compound  symmetry  case  functional  remark  result  experimental value
face-centered cubic gold  -  under biaxial strain of -0.75% in the (111) plane  DFT-PBEsol  -  computed band gap 0.00 eV  unstrained Au (Fm-3m): band gap = 0 eV (a metal, no gap)
ordered Rb$_{0.5}$K$_{0.5}$PbP  #156  -  r²SCAN+SOC  -  computed smallest direct gap 0.654 eV  -
AlB$_7$N$_8$  #44  -  vdW-DF-cx  doubtful: it includes the strain energy of another functional's geometry  formation energy -1.20 eV/atom  -
Bi2SbGaS6  R3m  at 1.5 GPa  HSE06+D3(BJ)  -  computed band gap 0.72 eV  -
InGa6P7  I-4m2  -  hybrid DFT (HSE06)  -  computed smallest direct gap 2.237 eV  -
AgScSe$_2$  #156  -  DFT-PBEsol  -  mean electron effective mass 0.77 m_e  -
Bi2SbTe3  P-3m1  -  PET-OMat-S+D3(BJ) (machine-learned potential)  without LO-TO splitting  highest zone-center phonon frequency 160 cm-1  -
calcium thiogallate  #87  -  PET-MAD-S 1.6 (machine-learned potential)  -  shear modulus (Hill average) 19.91 GPa; Young's modulus (Hill average) 48.66 GPa; elastic constant C11 54.47 GPa; elastic constant C12 11.73 GPa; elastic constant C13 9.25 GPa; elastic constant C33 101.4 GPa  -
ordered Cs$_2$PbCl$_2$I$_{0.5}$Br$_{1.5}$  #38  -  MGGAC  doubtful: the k-mesh, or the interpolation on it, may be too coarse  onset of strong absorption (10 per μm) 3.353 eV  -
Ag$_3$Co$_3$W$_2$  #38  5 GPa  DFT (r2SCAN)  -  lattice constant a 4.312 Å; lattice constant b 5.322 Å; lattice constant c 9.774 Å; density 12.85 g/cm³; mean distance to the nearest neighbour 2.464 Å; shortest distance from Co to its first shell of neighbours 2.291 Å  -
Al4ZrGeSe10  Amm2  -  DFT (LDA)  -  density of states within about 0.4 eV of the Fermi level 0.219 states/eV per atom  -
O$_9$Pb$_3$SnTiZr  #8  under biaxial strain of -1.5% in the (010) plane  DFT-PBEsol  -  hole mass (harmonic mean over directions) 0.656 m_e; energy relative to the unstrained cell 4.584 meV/atom; mean in-plane stress, positive in tension -3.398 GPa  -
C4H10N2S4  P21/c  +1.5% shear strain between [010] and [001]  r²SCAN+D3(BJ)  -  hole mass (harmonic mean over directions) 1.334 m_e; energy relative to the unstrained cell 0.159 meV/atom; shear stress 0.273 GPa  -
tellurantimony (antimony telluride)  -  under +3.6% shear between [11$\bar{2}$0] and [1$\bar{1}$00]  optPBE-vdW  -  energy relative to the unstrained cell 3.425 meV/atom; shear stress 0.883 GPa  -
Cd$_6$OTe$_5$  #156  -  r²SCAN50  -  computed smallest direct gap 3.044 eV  -
AgRu  #221  -  PBEsol+DMFT  -  largest lasting moment of a d shell in the paramagnet 0.474 μB; largest instantaneous moment of a d shell 1.674 μB; mass enhancement of the quasiparticles 1.455  -